According to PBE+U, orthorhombic MgPdMnO4 in Imma has a largest on-site spin moment of 4.490 μ_B.
According to r²SCAN, monoclinic Sr3ScVO6 in C2/c has a largest on-site spin moment of 1.730 μ_B.
At the GGA-PBE level, tetragonal MnFePdNi5 in P4/mmm shows a largest on-site spin moment of 3.720 μ_B.
According to GGA-PBE, monoclinic MnNiO2 in C2/m (constrained to the FeNiO2 lattice) has a largest on-site spin moment of 4.083 μ_B.
According to PBE+U, GdCu4Ga8 in Fmmm has a largest on-site spin moment of 6.930 μ_B.
At the GGA-PBE level, Co3O4 in Fd-3m (remark: not the ground state) shows a largest on-site spin moment of 2.348 μ_B. In the lab, it shows an ordered moment of 3.02 μB (normal spinel, for Co).
According to HSEsol, monoclinic MnSb2S4 (biaxial ε∥ = -1.5%, (001) plane) has a largest on-site spin moment of 4.450 μ_B.
At the PBE+U level, monoclinic AgCrAs2O7 in C2 shows a largest on-site spin moment of 2.950 μ_B.
According to GGA-PBEsol, tetragonal EuNb2O6 in P4/mmm has a largest on-site spin moment of 6.416 μ_B.
At the optB88-vdW level, hexagonal FeI3O9 in P6_3 (+2.4% [0001] uniaxial strain, lateral dimensions fixed) (remark: not the ground state; doubtful) shows a largest on-site spin moment of 3.924 μ_B. As measured, unstrained FeI3O9 (P63) has an ordered moment of 4.08 μB (for Fe, 1.6 K, neutron powder diffraction).
According to GGA-PBEsol, gamma-nickel orthosilicate (biaxial ε∥ = -2.4%, (111) plane) has a largest on-site spin moment of 1.560 μ_B, a strain-induced change in total energy of 11.80 meV atom⁻¹ and an average in-plane stress (tensile positive) of -8.390 GPa. In the lab, unstrained Ni2SiO4 (Pnma) shows an ordered moment of 2.03 μB (for Ni, 2 K, neutron powder diffraction).
According to DFT-LDA, ilmenite-type MnSnO3 in R-3 (+1.5% uniaxial strain along [1-100], other dimensions held) has a largest on-site spin moment of 4.731 μ_B.
According to GGA-PBE, tetragonal Pb2RuSnO6 in P4/mmm (remark: doubtful) has a largest on-site spin moment of 0.833 μ_B.
At the TPSS level, spherocobaltite (cobalt carbonate) (FM ordering) shows a largest on-site spin moment of 2.654 μ_B.
At the GGA-PBE level, monoclinic Ti3VO8 in Cm (biaxial ε∥ = -1%, (001) plane) shows a largest on-site spin moment of 0.742 μ_B, a strain-induced change in total energy of 2.886 meV atom⁻¹ and an average in-plane stress (tensile positive) of 0.800 GPa.
At the GGA-PBE level, Y3Ni7C2 in P63/mmc shows a largest on-site spin moment of 0.000 μ_B.